Simulation summary

crystal & space group & case & theory & remark & calculated energy band gap [eV] & measured \\
\hline
CuH4CoO4 & P-1 & - & rVV10 & doubtful: the gap is so narrow that the bands may be crossed or inverted & 0.1 & - \\
Hg3AsSe4I & - & sheet & HSE06@PBE & - & 2.7 & - \\
NbP & Fm-3m & - & rSCAN & - & 0.0 & NbP (I41md): band gap = 0 eV (a metal, no gap) \\
Ti2W2AlC3 & P3m1 & +2% uniaxial strain along [0001], other dimensions held & PBE & - & 0.0 & - \\
BaSnS3 & P6_3/mmc & - & HSE06+D3(BJ) & - & 1.3 & - \\
CsBa2AsCl2 & P-6m2 & - & revPBE & - & 1.3 & - \\
ordered AlAs0.25P0.75 & P-43m & - & PBE0@PBE & - & 2.6 & - \\
rock-salt CsH & Fm-3m & - & HSE06@PBE & - & 3.1 & band gap = 4.4 eV (at zero pressure) \\
rhombohedral KO3I & - & - & HSE06@PBE & - & 3.0 & KO3I (P1): optical gap = 4.02 eV (single crystal, 298 K, optical absorption edge) \\
In3GaN4 & Pm & +0.8% uniaxial strain along [010] & LDA & - & 0.2 & - \\
TiZrPTe2 & - & sheet, uniaxial ΔL/L0 = +4.8% along the in-plane direction orthogonal to a shortest lattice vector & rSCAN & - & 0.0 & - \\
MnFe2CoNi8 & C2/m & +1% uniaxial strain along [100] & RPBE & - & 0.0 & - \\
TaVC2 & P-6m2 & - & LDA & - & 0.0 & - \\
LiZrTa & P6_3/mmc & - & PBE & - & 0.0 & - \\
Mo3SnS8 & P-6m2 & - & GFN1-xTB (tight binding) & - & 0.5 & - \\
cubic Ba2BiTaO6 & Fm-3m & - & HSE06@PBE & - & 3.9 & Ba2BiTaO6 (R-3): band gap = 3.2 eV (film, 40 nm, optical absorption) \\
HfMoN2 & P-3m1 & +1.5% [1-100] uniaxial strain & r2SCAN & - & 0.0 & - \\
rocksalt cerium monosulfide & - & - & TPSS & - & 0.0 & band gap = 0 eV (cubic, metallic, no gap) \\
Mg2Cd2Te3Se & C2 & -1.5% biaxial strain in the (001) plane, other dimensions held & PBEsol & - & 1.4 & - \\
Al6P3As2Sb & C2 & - & GLLB-SC & - & 1.8 & - \\
stannic oxide & P3_221 & - & LDA & - & 1.6 & SnO2 (P42/mnm): band gap = 3.6 eV (n-type) \\
copper monoselenide & P4/nmm & +2.4% equibiaxial strain in (001) & r2SCAN+D3(BJ) & - & 0.0 & - \\
PbSnAs2 & P-6m2 & on the lattice of PbSnSb2 & rSCAN & - & 0.0 & - \\
SrPbZr2O6 & I-42m & - & r2SCAN & - & 3.9 & - \\
rutile WO2 & P42/mnm & -3% biaxial strain in the (001) plane & PBEsol & - & 0.0 & - \\
ordered Ba0.5Sr0.5TiO3 & I4mm & - & r2SCAN & - & 2.4 & Ba0.5Sr0.5TiO3 (alloy, Pm-3m): optical gap = 3.2 eV (film, spin-coated at 8000 rpm on Si(100), annealed 850 C, reflectance Tauc plot) \\
AlBN2 & P3m1 & -2.4% equibiaxial strain in (0001) & HSE06@PBE & - & 5.2 & - \\
BaSrHf2O6 & P4/mmm & +1% biaxial strain in the (001) plane & revTPSS & - & 3.6 & - \\
ordered W0.5Mo0.5O3 & P2_1/c & - & PBE & - & 0.3 & - \\
ordered TiSnS3.5Se0.5 & P3m1 & -1.2% [1-100] uniaxial strain & PBE+D3(BJ) & - & 0.0 & - \\
P2MoO8 & Pnnm & - & HSE06@PBE & - & 2.9 & - \\
YInN2 & P4/nmm & - & RPBE & - & 0.8 & - \\